With HSE06@PBE, we obtain for WMoSeTe3 [P3m1] (-2% biaxial strain in the (0001) plane) a calculated band gap of 1.1 eV.
Calculations on K2Te [P6_3/mmc, no. 194] with GLLB-SC yield a calculated band gap of 4.2 eV.
With HSE06@PBE, we obtain for ordered In0.25Ga0.5Al0.25As [Cm, no. 8] a calculated band gap of 1.1 eV.
With DFT-PBEsol, we obtain for AgAuS [Fddd] (remark: doubtful: the gap is so narrow that the bands may be crossed or inverted) a calculated band gap of 0.1 eV.
With GW (G0W0@PBE), we obtain for BaCl2 [P-62m] a calculated band gap of 6.7 eV.
With GFN1-xTB (tight binding), we obtain for GeSi11 [P3m1, no. 156] a calculated band gap of 0.5 eV.
Measurements on Mg0.5Zn0.5O (alloy, P63mc) find a band gap of 4.5 eV (film). With LAK, we obtain for ordered Mg0.5Zn0.5O [P-4m2, no. 115] a calculated band gap of 2.6 eV.
Calculations on BaZnF4 [R-3m, no. 166] (at a pressure of 15 GPa) with HSE06@PBE yield a calculated band gap of 7.0 eV.
Calculations on GaB3N2As2 [Imm2, no. 44] with r²SCAN+D3(BJ) yield a calculated band gap of 0.5 eV.
Calculations on Hf2V [P-3m1, no. 164] (at a pressure of 1 GPa) with DFT-PBEsol yield a calculated band gap of 0.0 eV.
Measurements on CuI (F-43m) find a band gap of 2.95 eV (298 K). With HSE03, we obtain for CuI [P3m1, no. 156] a calculated band gap of 2.7 eV.
Calculations on NaNbO2 [P6_3/mmc, no. 194] with DFT-PBE yield a calculated band gap of 1.5 eV.
With DFT-PBE, we obtain for Hf5TiN6 [P4/mmm] (+2% uniaxial strain along [100]) a calculated band gap of 0.0 eV.
With DFT-r2SCAN, we obtain for PtCoNiSi6 [P3m1, no. 156] a calculated band gap of 0.0 eV.
Calculations on Cr5B2Si [I4/mcm, no. 140] with MS2 yield a calculated band gap of 0.0 eV.
Experimentally, unstrained TiO2 (phase not stated) has a band gap of 3.2 eV. Calculations on TiO2 [P3_221, no. 154] (ε_biax = +0.8% in the (0001) plane) with DFT-r2SCAN yield a calculated band gap of 3.9 eV.